## InGa7Se6S2 [P3m1], at 1 GPa
r2SCAN+D3(BJ) results
lowest optical phonon at the zone centre (negative if imaginary): 15.29 cm⁻¹

## TaRh$_2$ [Cmmm, orthorhombic]
PET-OMat-S (machine-learned potential) results
lowest optical phonon at the zone centre (negative if imaginary): 84.18 cm⁻¹

## Sr$_2$SnPbSi [Pm, monoclinic], -2.4% biaxial strain in the (010) plane
PBEsol results
lowest optical phonon at the zone centre (negative if imaginary): 46.96 cm⁻¹

## SrCaPt3Zn [R3m], -1.5% uniaxial strain along [1-100]
r²SCAN results
lowest optical phonon at the zone centre (negative if imaginary): 73.99 cm⁻¹

## Ga$_2$Al$_2$As$_3$Sb [Cmm2, orthorhombic], +1% uniaxial strain along [010]
MACE-MPA-0 (machine-learned potential) results
lowest optical phonon at the zone centre (negative if imaginary): 69.58 cm⁻¹

## chalcopyrite cadmium silicon diphosphide
PBEsol results
lowest optical phonon at the zone centre (negative if imaginary): 63.46 cm⁻¹
mean lattice thermal conductivity at 300 K: 11.88 W/(m K)
lattice thermal conductivity across the c axis at 300 K: 12.26 W/(m K)
lattice thermal conductivity along the c axis at 300 K: 11.10 W/(m K)
mean lattice thermal conductivity at 300 K with a single isotope of each element: 12.23 W/(m K)
experimental value: thermal conductivity = 13.6 W/(m K) (chalcopyrite, single crystal), thermal conductivity = 13.6 W/(m K) (295 K)

## ZnAlBO4 [I-4]
PBEsol results
lowest optical phonon at the zone centre (negative if imaginary): 180.3 cm⁻¹
mean electronic relative permittivity: 3.184
long-wavelength refractive index (mean over directions): 1.784
birefringence (extraordinary less ordinary index): -0.005

## Ba$_2$TcH$_7$ [Cm, monoclinic]
HSE06 results
lowest optical phonon at the zone centre (negative if imaginary): 46.29 cm⁻¹